Within PBEsol, rhombohedral GdGa2AlO6 in R3, no. 146 (+0.75% [0001] uniaxial strain) is found to have a volume of 10.4 Å³ per atom.

Within GFN1-xTB (tight binding), monoclinic ordered InP0.5As0.5 in Cm, no. 8 ((001) biaxial strain, ε = +0.8%) is found to have a volume of 27.5 Å³ per atom.

tetragonal Cu in I4/mmm, no. 139 was studied in PBE, where its volume equals 12.1 Å³ per atom. In the lab, Cu (Fm-3m) shows a volume of 11.81 Å³/atom (diffraction).

Within GFN1-xTB (tight binding), rhombohedral In2Al2PAs3 in R3m, no. 160 is found to have a volume of 23.9 Å³ per atom.

Within PET-OMat-S (machine-learned potential), monoclinic Fe7Co5Ni2 in P2/m, no. 10 ((001) biaxial strain, ε = +2%) is found to have a volume of 11.7 Å³ per atom.

Within SevenNet-0+D3(BJ) (machine-learned potential), rhombohedral ordered In0.5Al1.5O3 in R3, no. 146 ((11-20) biaxial strain, ε = -1.5%) is found to have a volume of 9.3 Å³ per atom.

cubic Co in Im-3m, no. 229 was studied in SevenNet-0 (machine-learned potential), where its volume equals 10.9 Å³ per atom. In experiments on Co (Fm-3m), the volume is 11.13 Å³/atom (291 K, diffraction).

orthorhombic ordered HfS1.5Se0.5 in Imm2, no. 44 was studied in MACE-MPA-0 (machine-learned potential), where its volume equals 24.1 Å³ per atom.

orthorhombic PtPdSi2 in Pmn21, no. 31 ((001) biaxial strain, ε = -3%) was studied in LDA, where its volume equals 14.1 Å³ per atom.

Within vdW-DF2, monoclinic ordered Ge0.375Sn0.375Si0.25 in Cm, no. 8 is found to have a volume of 32.1 Å³ per atom.

ReMoO6 in Cmmm was studied in PBE, where its volume equals 15.0 Å³ per atom.

monoclinic HfNb3Si3Ge in Pm, no. 6 (+1% [010] uniaxial strain) was studied in PBEsol, where its volume equals 16.0 Å³ per atom.

orthorhombic ordered Cu3Sn0.5Si0.5 in Pmm2, no. 25 (+1.2% [010] uniaxial strain) was studied in PBEsol, where its volume equals 12.8 Å³ per atom.

tetragonal GdAgOSe in I41md, no. 109 was studied in SevenNet-l3i5 (machine-learned potential), where its volume equals 20.2 Å³ per atom.

PbSnSeTe in R3m (at 2 GPa) was studied in LDA, where its volume equals 27.8 Å³ per atom.

Within PBE, tetragonal CuZnS2 in P-4m2, no. 115 ((110) biaxial strain, ε = +2%) is found to have a volume of 19.2 Å³ per atom.

Within GFN1-xTB (tight binding), trigonal MoSeS in P-3m1, no. 164 (-0.5% [11-20] uniaxial strain) (remark: doubtful: it relaxed to a cell whose proportions differ from the given one's by over 8%) is found to have a volume of 18.9 Å³ per atom.

tetragonal GeY2O4 in I4/mmm, no. 139 was studied in MACE-MPA-0 (machine-learned potential), where its volume equals 13.4 Å³ per atom.

Within MACE-MPA-0 (machine-learned potential), SiGe9 in R3m is found to have a volume of 23.0 Å³ per atom.

Within PBEsol, cubic FeAs in Fm-3m, no. 225 (remark: not the ground state) is found to have a volume of 14.5 Å³ per atom. As measured, FeAs (Pnma) has a volume of 13.82 Å³/atom (diffraction).

orthorhombic TiTaSi4 in Amm2, no. 38 ((001) biaxial strain, ε = -0.75%) was studied in PBEsol, where its volume equals 14.1 Å³ per atom.

Within GFN1-xTB (tight binding), Nb2W2SSe7 in P3m1 (at 8 GPa) is found to have a volume of 16.2 Å³ per atom.

trigonal Cd2HgZnSe4 in P3m1, no. 156 was studied in PBE, where its volume equals 28.5 Å³ per atom.

Within PBE+D3(BJ), monoclinic HfZrTa2S8 in P2/m, no. 10 is found to have a volume of 20.0 Å³ per atom.

hexagonal Mg2Ti3O8 in P63mc, no. 186 (-0.75% [0001] uniaxial strain) was studied in rigid-ion Morse (force field), where its volume equals 11.2 Å³ per atom.

tetragonal ordered HgTe0.5S0.5 in P-4m2, no. 115 was studied in r2SCAN, where its volume equals 30.7 Å³ per atom.

Within PET-OMat-S (machine-learned potential), orthorhombic Y2Co8GaAl in Cmmm, no. 65 is found to have a volume of 14.3 Å³ per atom.

Within PET-MAD-S 1.6 (machine-learned potential), trigonal In2Al4N5P in P3m1, no. 156 ((0001) biaxial strain, ε = +0.5%) is found to have a volume of 13.5 Å³ per atom.

Sn2S3Se in P21/m was studied in PBE+D3(BJ), where its volume equals 23.2 Å³ per atom.

cuprite Cu2O (+3% [110] uniaxial strain) was studied in PBEsol, where its volume equals 12.8 Å³ per atom. As measured, unstrained Cu2O (Pn-3m) has a volume of 12.96 Å³/atom (diffraction).

monoclinic AlB5N6 in Cm, no. 8 (at 4 gigapascals) was studied in PET-OMAD-S (machine-learned potential), where its volume equals 6.5 Å³ per atom.

Within PBEsol, orthorhombic Mg3Hf2O7 in Cmc21, no. 36 is found to have a volume of 11.2 Å³ per atom.